Calculated properties

Within DFT (PBE), tetragonal LaNbO4 (P-4m2, No. 115) is found to have a hole effective mass (harmonic mean over directions) of 4.740 m₀.

Cs2HgF4 (I4/mmm) (+3% biaxial strain in the (001) plane) was studied in DFT (LDA), where its a equals 4.673 Å, its lattice parameter c equals 13.70 Å, its ρ equals 6.022 g cm⁻³, its mean nearest-neighbour distance equals 2.387 Å, its minimum first-shell coordination distance d_min of Cs equals 2.782 Å and its first-shell Cs bond distance (max.) equals 3.314 Å. Experiment gives unstrained Cs2HgF4 (I4/mmm) a = 4.625 Å (single crystal, single-crystal diffraction).

Within DFT (PBE), hexagonal PrAuPb (P6_3/mmc, No. 194) is found to have an electronic density of states near the Fermi level (within about 0.2 eV) of 2.381 states/eV per atom, a spin polarisation near the Fermi level of 76.36 % and a maximum atom-resolved spin moment of 2.187 μB.

BiSbSe3 (R3m) was studied in PET-OMAD-S+D3(BJ) (machine-learned potential), where its V/N equals 25.7 Å³ per atom.

Within TPSS, rhombohedral HgMgSeTe (R3m, No. 160) is found to have a formation enthalpy of -0.64 eV atom⁻¹.

trigonal Cd3SeTe2 (P3m1, No. 156) (-3.6% uniaxial strain parallel to [0001]) was studied in HSE06@PBE, where its theoretical bandgap equals 1.15 eV.

Within DFT (r2SCAN), tetragonal NbV4Si3 (I4/mcm, No. 140) is found to have a formation enthalpy of -0.54 eV atom⁻¹.

Ti2FePt3 (R-3m) was studied in MACE-MPA-0 (machine-learned potential), where its minimum optical phonon frequency ω_min at the Γ point (imaginary modes negative) equals -61.40 cm^-1.

Within revTPSS, a freestanding sheet of WCrO6 (remark: doubtful) is found to have an ionization potential of 8.96 eV.

Within DFT (PBE), Sr2Zr2Se3Te3 (Amm2) (on the lattice of Ba2Zr2Se3Te3) is found to have an electronic density of states near the Fermi level (within about 0.2 eV) of 0.243 states/eV per atom.

Within DFT (PBE), CsCu2Cl3 (Cmcm) (+4.5% biaxial strain in the (001) plane, other dimensions held) (remark: doubtful) is found to have a hole effective mass (harmonic mean over directions) of 4.596 m₀.

rock salt TlCl was studied in PBE+SOC, where its conduction-band effective mass equals 0.38 m₀. In experiments on TlCl (Pm-3m), the electron mass is 0.56 m_e (polaron mass, cyclotron resonance).

monoclinic Ga5AlN6 (Cm, No. 8) was studied in PET-OMAD-S (machine-learned potential), where its formation enthalpy equals -0.76 eV atom⁻¹.

Within GFN1-xTB (tight binding), tetragonal Pb4SnSe5 (I4/mmm, No. 139) (-1% equibiaxial strain in (001)) is found to have a V/N of 24.7 Å³ per atom.

trigonal WNbS4 (P-3m1, No. 164) was studied in vdW-DF-cx, where its formation enthalpy equals -1.26 eV atom⁻¹.

orthorhombic ordered W0.5Mo0.5N (Pmm2, No. 25) (-0.5% uniaxial strain parallel to [001]) was studied in MACE-MPA-0 (machine-learned potential), where its strain energy Es equals 0.392 meV per atom and its uniaxial stress (tension positive) equals -2.575 GPa.